First-principles data

Calculations on CdBr3 [#5] with LDA yield a hole conductivity effective mass (directional harmonic mean) of 1.881 m0.

Calculations on VTaMoMn [#131] with SevenNet-l3i5 (machine-learned potential) yield an atomic volume of 15 A^3/atom.

Calculations on InGa6P4Sb3 [#8] with r²SCAN+D4 yield a theoretical band gap of 0.4 eV.

Calculations on Ba2Ag4Sn3P [#115] with PBEsol yield an atomic volume of 25 A^3/atom.

With r²SCAN+D3(BJ), we obtain for phenanthrene (C14H10) (external pressure of 1 GPa) an a-axis lattice constant of 8.109 angstrom, a lattice constant b of 5.754 angstrom, a ρ_calc of 1.405 g/cm^3, a mean NN distance of 1.136 angstrom, a minimum distance from H to its nearest neighbors of 1.079 angstrom and a longest H–X distance (X = first-shell neighbor) of 1.084 angstrom. Experimentally, C14H10 (P21) has a = 8.458, b = 6.164, c = 9.482 Å (synchrotron powder X-ray diffraction, on the paper's own axes).

Calculations on Ba5Ga6 [#187] with PBEsol yield a lowest optical phonon frequency at Γ (imaginary shown as negative) of 43.20 1/cm.

Calculations on NaCd2GaO4 [#121] with PBEsol yield an atomic volume of 15 A^3/atom.

Calculations on CuGaTi2O6 [#146] (biaxial ε∥ = -1.2%, (10-10) plane) with PBEsol (remark: doubtful) yield a conduction-band effective mass of 2.54 m0.

With DSH, we obtain for ZnSiPSb [#9] (cell parameters taken from ZnSiPAs) a theoretical band gap of 1.0 eV.

With PBEsol, we obtain for Pb4CdS5 [#139] a lowest optical phonon frequency at Γ (imaginary shown as negative) of -51.64 1/cm, an onset of the high-absorption region (α ≥ 10/μm) of 1.613 eV, an optical reflectivity at a wavelength of 589 nm of 47.39 %, an index of refraction at 589 nm of 5.059, an extinction coefficient at 589 nm of 1.323 and an index of refraction at 193 nm of 1.133.

Calculations on Fe2Co7 [P-31m] with EAM (force field) (remark: without LO-TO splitting) yield a highest Γ-point phonon frequency of 268 1/cm.

With PBEsol, we obtain for MnAs [Pnma] a magnetic moment of 0.8 Bohr magnetons per atom. Experimentally, MnAs (NiAs type, P63/mmc) has a saturation moment per atom of 1.7 μB (extrapolated to 0 K, magnetization).

Calculations on Cr2Ir3Cu [#123] with PBEsol yield an atomic volume of 13 A^3/atom.

Calculations on anti-rutile Ti2N (biaxial ε∥ = +1.2%, (110) plane) with SevenNet-l3i5 (machine-learned potential) yield an atomic volume of 13 A^3/atom. In experiments on unstrained Ti2N (P42/mnm), the volume is 12.37 Å³/atom (diffraction).

Calculations on La2YScGa4 [#123] with PET-OMAD-S (machine-learned potential) yield an elastic stiffness constant C44 of 43.23 GPa, a polycrystalline Poisson's ratio ν (Hill average) of 0.347, an aggregate compressional wave velocity VP of 3.832 km/s, a transverse sound velocity vt of the polycrystalline aggregate of 1.855 km/s and a Debye temperature ΘD from the average sound velocity of 219.6 K.

With r²SCAN+rVV10, we obtain for GaS [#166] (biaxial ε∥ = -1%, (10-10) plane) a conduction-band effective mass of 0.52 m0.